Simulation summary

chalcopyrite ZnSnAs2 by r2SCAN+rVV10 -> atomic volume 25 Å³ per atom [expt.: volume = 25.04 Å³/atom (diffraction)]
orthoferrite YFeO3 by r2SCAN+U -> largest altermagnetic band splitting 0.14 eV, mean altermagnetic spin-splitting energy ⟨ΔE⟩ 0.020 eV, energy of the lowest non-altermagnetic order relative to the lowest altermagnetic order 28.2 meV per magnetic atom
Ti2Sn3O10 in Cmm2 by DFT-HSE06 -> net magnetization 0.0 μB per atom
NaAgGa2O4 in P-3m1 by the RPA on the volume (on PBEsol's orbitals) -> RPA atomic volume 11.14 Å³ per atom
monoclinic Zr4Zn2O (2 0 -3) surface in C2/m by DFT-r2SCAN -> work function 3.6 eV
Ca2NiAlO5 in Ima2, (110) surface by DFT-r2SCAN -> surface energy σ 1.3 J/m^2
Cu2HgSnTe3Se in Cm by HSEsol -> net magnetization 0.0 μB per atom
tetragonal MgTi4Co5 in P4/mmm by DFT-r2SCAN -> D_calc 6.30 g/cm3, energy above the convex hull of competing phases 11 meV/atom, E_coh 4.73 eV/atom, electronic DOS g(EF) 0.45 per eV per atom
tetragonal TaGaAl2 (1 1 0) surface in I4/mmm by DFT-r2SCAN -> surface energy σ 1.9 J/m^2
stannite CuZn2GaSe4 (1 0 2) surface in I-42m by DFT-r2SCAN -> surface energy σ 0.5 J/m^2
cubic Ba2ZnTeO6 in Fm-3m by DFT-r2SCAN -> r2SCAN high-frequency relative permittivity 4.28
monoclinic CuV4O11 in Cm by r2SCAN+U -> D_calc 4.01 g/cm3, energy above the convex hull of competing phases 33 meV/atom
tetragonal NbV2P in P42/n by DFT-r2SCAN -> computed electronic band gap 0.0 eV
delta-Al(OH)3 by r2SCAN+rVV10 -> bulk modulus 105 GPa [expt.: Al(OH)3 (phase not stated): bulk modulus = 49 GPa]
antiperovskite Sr3SbN in Pm-3m by r2SCAN+rVV10 -> shear modulus G 43 GPa, Young's modulus (Y) 101 GPa
rhombohedral Sr3Sc4O9 in R32 by r2SCAN+rVV10 -> bulk modulus 139 GPa
hexagonal Al3BC (10-10) surface in P63/mmc by DFT-r2SCAN -> ionisation energy 3.9 eV
monoclinic BP4S3Br3 in P21/m by DFT-r2SCAN -> r2SCAN high-frequency relative permittivity 4.13
tetragonal Sr3Sc2O6 in I4/mmm by DFT-r2SCAN -> shear modulus G 55 GPa, Young's modulus (Y) 141 GPa
rhombohedral MgZnTi2O6 in R3 by a learned potential, at 300 K with vibrations, on a structure that the potential relaxed and DFT didn't -> finite-temperature volume V at 300 K (MLIP, vibrations included) 10.31 Å³ per atom
tetragonal V5Mn4Os (2 1 5) surface in P4/mmm by DFT-r2SCAN -> work function 4.0 eV
trigonal Mg2Ga2Te5 in P-3m1, start: HSE06 by GW (G₀W₀@HSE06) -> computed electronic band gap 1.1 eV
triclinic SbPO2F6 in P-1 by the RPA on formation and cohesion (on r2SCAN's orbitals) -> E_coh (RPA) 3.90 eV/atom, formation energy from exact exchange plus RPA correlation (EXX+RPA) -2.36 eV/atom
triclinic Si2C2H3Cl5 in P-1 by DFT-HSE06 -> computed electronic band gap 6.4 eV
monoclinic V2F7 in C2/c by r2SCAN+U -> largest altermagnetic band splitting 0.12 eV, mean altermagnetic spin-splitting energy ⟨ΔE⟩ 0.028 eV, energy of the lowest non-altermagnetic order relative to the lowest altermagnetic order 0.8 meV per magnetic atom
orthorhombic Nb4BeC2 in Cmcm by DFT-r2SCAN -> atomic volume 13 Å³ per atom
nevskite (BiSe) by r2SCAN+rVV10 -> D_calc 7.93 g/cm3, energy above the convex hull of competing phases 5 meV/atom, E_coh 2.97 eV/atom, electronic DOS g(EF) 0.06 per eV per atom [expt.: density = 8.4 g/cm³ (hexagonal)]
orthorhombic Y4CoSn8 in Pmm2 by DFT-r2SCAN -> net magnetization 0.0 μB per atom
Na2LiAlH6 in Fm-3m by DFT-r2SCAN -> formation energy per atom -0.3 eV/atom
tetragonal LiZn2GaSe4 in I-42m by DFT-r2SCAN -> atomic volume 23 Å³ per atom
cubic Zn2Sb2O7 in Fd-3m by DFT-HSE06 -> formation energy per atom -1.3 eV/atom
orthorhombic BaPtH4 in Immm by DFT-r2SCAN -> atomic volume 14 Å³ per atom